Simulation summary

Within mBEEF, AlBP2 (P3m1) (external pressure of 2.5 GPa) is found to have a calculated Eg of 0.9 eV.
WTa2HfO10 (P4mm) (sheared by +5.4% between the [110] and [001] axes) was studied in DFT-HSE06, where its calculated Eg equals 3.2 eV.
Within DFT-PBEsol, RhVSb (F-43m) is found to have a calculated Eg of 0.0 eV.
RhRb3H6 (Fm-3m) was studied in HISS+SOC, where its calculated Eg equals 5.2 eV.
WSc6O12 (R-3) was studied in DFT-HSE06, where its calculated Eg equals 4.8 eV.
TiMoCu (P4/nmm) was studied in DFT-PBEsol, where its calculated Eg equals 0.0 eV.
CsYTe2 (R3m) (on the lattice of CsBiTe2) was studied in M05, where its calculated Eg equals 3.2 eV.
Hg3Cd4S6Se (R3m) (external pressure of 4 GPa) was studied in DFT-PBEsol, where its calculated Eg equals 0.0 eV.
CsKLiP (R3m) was studied in DFT (LDA), where its calculated Eg equals 0.0 eV.
Within HSE06+D3(BJ), As2SSe2 (R-3m) ((0001) biaxial strain, ε = +1.5%) is found to have a calculated Eg of 0.6 eV. Experimentally, unstrained As2SSe2 (amorphous) has an optical gap of 1.62 eV (298 K, glass; edge at 15% transmission, 0.178 cm thick (absorption about 8 cm-1), optical transmission).
Within B1WC, CuAuRb2S2 (C2/m) is found to have a calculated Eg of 2.5 eV.
Ti2AlN (P63/mmc) (-1% biaxial strain in the (0001) plane) was studied in MS-B86bl, where its calculated Eg equals 0.0 eV. Experimentally, unstrained Ti2AlN (MAX phase, P63/mmc) has a band gap of 0 eV (a metal, no gap).
Nb2Ba2O7 (C2/m) (uniaxial strain ∥ [010]: -1.5%) was studied in DD-RSH-CAM, where its calculated Eg equals 7.7 eV.
In4BaGeSi2 (P4/mmm) (same cell size and shape as BaMg4GeSi2) was studied in DFT-r2SCAN, where its calculated Eg equals 0.0 eV.
ordered RbNaSe0.5Te0.5 (P4mm) (same cell size and shape as Cs2Na2SeTe) was studied in r²SCAN0, where its calculated Eg equals 3.5 eV.
In2GaAl2As5 (I-4m2) (on the lattice of In2GaAl2P5) was studied in r²SCAN+D3(BJ), where its calculated Eg equals 1.5 eV.
ordered Cd0.25Hg0.5Zn0.25Te (R3m) was studied in DFT-HSE06, where its calculated Eg equals 0.6 eV.
Within rev-vdW-DF2, VMg2N3 (C2/c) is found to have a calculated Eg of 0.5 eV.
Within DFT-HSE06, VCoSi (F-43m) (+2.4% biaxial strain in the (001) plane) is found to have a calculated Eg of 1.2 eV.
Cu2GeS2Te (Imm2) (uniaxial strain ∥ [010]: -1%) was studied in HSE12s, where its calculated Eg equals 1.1 eV.
Within PBE0, Cd3HgSSeTe2 (Cm) is found to have a calculated Eg of 1.6 eV.
spinel Ga2ZnO4 (Fd-3m) (uniaxial strain ∥ [111]: -1%) was studied in r²SCAN+D3(BJ)-ATM, where its calculated Eg equals 3.3 eV.
Zr5Ru3 (P4/mmm) (-1.5% uniaxial strain along [110]) was studied in DFT-HSE06, where its calculated Eg equals 0.0 eV.
CaCo2Si2 (I4/mmm) (+3% uniaxial strain along [110], other dimensions held) was studied in DFT (LDA), where its calculated Eg equals 0.0 eV.
InMg3N3 (P4/mmm) was studied in HISS, where its calculated Eg equals 0.0 eV.
AgYSe2 (P2/m) (same cell size and shape as YAgS2) was studied in rMS-RPBEl, where its calculated Eg equals 1.3 eV.
Within PBE0, CoC2N2S2 (C2/m) (external pressure of 0.5 GPa) (remark: doubtful: the run may have ended in a false, metastable or unconverged electronic or spin state) is found to have a calculated Eg of 2.5 eV. As measured, CoC2N2S2 (C2/m) at ambient pressure has a band gap of 3.2 eV (powder, diffuse reflectance).
Li2Se (Fdd2) was studied in RS-DDH, where its calculated Eg equals 4.3 eV.
Si (C2/m) (uniaxial strain ∥ [100]: +2%) was studied in HSE12s, where its calculated Eg equals 0.8 eV. As measured, unstrained Si (phase not stated) has a band gap of 1.12 eV (near room temperature).
CaMg2P2 (P-3m1) (-3.6% uniaxial strain along [0001], other dimensions held) was studied in DFT-HSE06, where its calculated Eg equals 1.9 eV.
Within GW (G₀W₀@HSE06), HgSrAsH (P3m1) is found to have a calculated Eg of 1.0 eV.
Zn2SiO4 phase II was studied in DFT-HSE06, where its calculated Eg equals 4.7 eV. As measured, Zn2SiO4 (willemite, R-3) has a band gap of 5.4 eV.